SiS2, sheet, two layers, parallel, S over S
functional: r²SCAN+D4
ionization potential (IP): 6.71 eV

tetragonal ZnSe in P42/mnm
functional: DFT-r2SCAN
electron effective mass: 0.14 m_e
expt.: ZnSe (phase not stated): electron mass = 0.17 m_e (300 K, zincblende and wurtzite not distinguished)

Rb2TeSeS4 in P1
functional: DFT-PBEsol
E_form: -0.53 eV/atom

PbSeS in P2/m, 1 + 1 superlattice
functional: r²SCANh
median photon energy of the optical transitions: 4.408 eV

orthorhombic Zr2TeSe in Pmc21, (1,1) superlattice
functional: AM05
remark: doubtful: it includes the strain energy of another functional's geometry
E_form: -1.08 eV/atom

orthorhombic Pd2NiPtSi2 in Pmm2, (3,3) superlattice
functional: DFT-HSE06
E_form: -0.79 eV/atom

NbS2H, 2D form, bilayer, parallel stacking, S over S
functional: HSE06+D3
ionization potential (IP): 6.97 eV

tetragonal YGaSi2 in P4/mmm
functional: TM
density of states within about 0.4 eV of the Fermi energy: 0.392 states/eV per atom

orthorhombic BaCuGe2 in Cmcm
functional: DFT-r2SCAN
a-axis lattice constant: 4.691 Å
b-axis length: 18.08 Å
length of lattice vector c: 4.284 Å
crystal density: 6.327 g cm⁻³
mean NN distance: 2.716 Å
mean Ba–neighbor distance (15 nearest neighbors): 3.465 Å

NbZnCd2 in P4/mmm
functional: DFT-PBEsol
theoretical energy gap: 0.00 eV

Fe3Ge in Pm-3n
functional: DFT (LDA)
density of states within about 0.4 eV of the Fermi energy: 0.897 states/eV per atom
DOS spin polarization near EF: 2.57 %
maximum site-projected spin moment: 2.036 μ_B
magnetocrystalline anisotropy per atom (positive favours an easy axis over an easy plane): 0.000 meV/atom
MAE density (easy axis if positive): 0.000 MJ/m³
orbital magnetic moment μL of the most magnetic species: 0.051 μ_B
expt.: Fe3Ge (Pm-3m): ordered moment = 2.2 μB (for Fe, magnetization and Mossbauer spectroscopy)

tetragonal SrCaNb2O6 in P4/mmm, (1,1) superlattice
functional: MACE-MPA-0 (machine-learned potential)
bulk modulus K: 181 GPa

tetragonal ZrSnSi2O8 in I-4, (1,1) superlattice
functional: DFT-PBEsol
remark: doubtful
mh* (harmonic average over directions): 1.524 m_e

monoclinic K2BiSbS2Te2 in Pm, (1,1) superlattice
functional: RS-DDH
theoretical energy gap: 1.38 eV

rhombohedral NaCaCl3 in R3c
functional: MACE-MPA-0 (machine-learned potential)
volume: 27.4 Å³ per atom

monoclinic La2FeIrPd2Sb4 in P21/m, (2,2) superlattice
functional: optB88-vdW
theoretical energy gap: 0.00 eV

tetragonal ZrNi2Ge2 in I4/mmm
functional: revTPSS
remark: doubtful: it includes the strain energy of another functional's geometry
E_form: -0.67 eV/atom

orthorhombic Sr3Ca3Zn2 in Pmma, (2,2) superlattice
functional: DFT-r2SCAN
crystal density: 2.834 g cm⁻³
mean NN distance: 3.348 Å
a-axis lattice constant: 5.468 Å
b-axis length: 10.08 Å
length of lattice vector c: 10.92 Å
mean Sr–neighbor distance (12 nearest neighbors): 3.904 Å

monoclinic BaSrPb4 in P2/m, (1,1) superlattice
functional: PET-OMAD-S (machine-learned potential)
remark: doubtful: it relaxed to a cell whose proportions differ from the given one's by over 8%
E_form: -0.43 eV/atom

orthorhombic YSi3 in Cmcm
functional: HISS
density of states within about 0.4 eV of the Fermi energy: 0.267 states/eV per atom

HfZrSn2S8 in P2/m, 1 + 1 superlattice
functional: r²SCAN+D3(BJ)
electron effective mass: 0.44 m_e

trigonal FeCoRuGe in P3m1, (3,3) superlattice
functional: DFT-r2SCAN
aggregate compressional wave velocity VP: 6.107 km/s
polycrystalline transverse sound velocity: 3.223 km/s
ΘD (elastic): 462.3 K

orthorhombic Gd2VAsO8 in Pmma, (2,2) superlattice
functional: optB88-vdW+U+SOC
remark: doubtful
electron effective mass: 3.05 m_e

A15 V3Sn
functional: DFT-r2SCAN
crystal density: 7.505 g cm⁻³
mean NN distance: 2.540 Å
a-axis lattice constant: 4.935 Å
mean V–neighbor distance (14 nearest neighbors): 2.867 Å
expt.: a = 4.931 Å (diffraction)